ordered GaSb0.5P0.5 (space group No. 122), conduction electrons / HSE06 + spin-orbit coupling / Seebeck coefficient at 300 K (doping 1e+18 per cm³): -491 μV/K / Seebeck coefficient at 300 K (doping 1e+19 per cm³): -298 μV/K / Seebeck coefficient at 300 K (doping 1e+20 per cm³): -131 μV/K / Seebeck coefficient at 300 K (doping 1e+21 per cm³): -46 μV/K
TlGdS2 (space group No. 166) / r2SCAN+rVV10 / isochoric specific heat at 298 K: 0.223 J/(g K)
wurtzite beryllium selenide / DFT (r2SCAN) / vibrational free energy (50 K): 60 meV/atom / vibrational free energy (100 K): 58 meV/atom / vibrational free energy (200 K): 48 meV/atom / vibrational free energy (298 K): 30 meV/atom / vibrational free energy (600 K): -63 meV/atom / vibrational free energy (1000 K): -243 meV/atom
InSiSe3 (space group No. 162) / r2SCAN+rVV10 / mean phonon frequency (In): 106 cm-1 / mean phonon frequency (Si): 372 cm-1 / mean phonon frequency (Se): 144 cm-1
MgIn2(BO3)2 (space group No. 2) / DFT (r2SCAN) / rms displacement at 298 K (Mg, a): 0.083 Å / rms displacement at 298 K (Mg, b): 0.080 Å / rms displacement at 298 K (Mg, c): 0.087 Å / rms displacement at 298 K (In, a): 0.083 Å / rms displacement at 298 K (In, b): 0.087 Å / rms displacement at 298 K (In, c): 0.104 Å
La3GaOS5 (space group No. 62) / DFT (r2SCAN) / vibrational free energy (50 K): 37 meV/atom / vibrational free energy (100 K): 33 meV/atom / vibrational free energy (200 K): 17 meV/atom / vibrational free energy (298 K): -10 meV/atom / vibrational free energy (600 K): -135 meV/atom / vibrational free energy (1000 K): -359 meV/atom
antipolar orthorhombic zirconium dioxide / DFT (r2SCAN) (remark: without LO-TO splitting) / top optical phonon: 786 cm⁻¹ [experimental value: ZrO2 (monoclinic, P21/c): highest zone-centre phonon 753 cm⁻¹ (powder, Raman spectroscopy)]
Ca2PdO4 (space group Pbam) / DFT (r2SCAN) / rms displacement at 298 K (O, a): 0.075 Å / rms displacement at 298 K (O, b): 0.078 Å / rms displacement at 298 K (O, c): 0.071 Å
MgZnGe2O6 (space group No. 15) / DFT (r2SCAN) / strongest infrared line: 745 cm-1 / strongest infrared line's intensity: 1017 km/mol / total infrared intensity: 5783 km/mol / highest polar longitudinal frequency: 879 cm-1
In2CrS4 (space group No. 74) / DFT (r2SCAN) / rms displacement along one axis at 0 K (In): 0.041 Å / rms displacement along one axis at 0 K (Cr): 0.048 Å / rms displacement along one axis at 0 K (S): 0.052 Å
YGe2 (space group No. 65) / DFT (r2SCAN) / electron phonon coupling lambda: 0.60 / three lowest branches share of lambda: 35 % / superconducting temperature: 1.6 K / superconducting temperature anisotropic: 1.7 K / superconducting temperature by McMillan's formula: 1.8 K / superconducting temperature by Allen and Dynes formula: 1.9 K [experimental value: YGe2 (Cc (tetragonal), I41/amd): superconducting temperature 3.8 K]
Sr3Mg2Cu2Sb4 (space group No. 164), free holes / r2SCAN + spin-orbit coupling (remark: The undoped crystal's own electrons and holes change the coefficient by 10 μV/K or more up to 10¹⁸ per cm³ at 600 K and up to 10¹⁹ at 900 K, and the second set's often at heavier doping and lower temperature too. Those values hang on the gap, and on giving electrons and holes the same relaxation time. r2SCAN usually makes a gap too narrow. HSE06 gives these bands a gap of 0.60 eV) / highest power factor over relaxation time (with a coefficient of at least 100 microvolt per K, 600 K): 5.9 ×10¹⁰ W/(m K² s) / highest power factor over relaxation time (with a coefficient of at least 100 microvolt per K, 900 K): 13 ×10¹⁰ W/(m K² s)
TbBS3 (space group No. 33) / DFT (r2SCAN) / energy of formation: -1.44 eV per atom
RbAuCl4 (rubidium tetrachloroaurate) (space group No. 15), conduction electrons / r2SCAN + spin-orbit coupling (remark: The electrons are so heavy that they may hop rather than move in bands, which the calculation assumes) / highest power factor over relaxation time (300 K): 14 ×10¹⁰ W/(m K² s) / highest power factor over relaxation time (600 K): 14 ×10¹⁰ W/(m K² s) / highest power factor over relaxation time (900 K): 11 ×10¹⁰ W/(m K² s)
SrAl2Se4 (space group No. 66), T = 600 K / r2SCAN+rVV10 / frequency below which heat is carried in 100 nm grains (50%): 53 cm-1 / frequency below which heat is carried in 100 nm grains (90%): 191 cm-1
Nb2Co2AlSb (space group No. 122) / DFT (r2SCAN) (remark: without LO-TO splitting) / top optical phonon: 358 cm⁻¹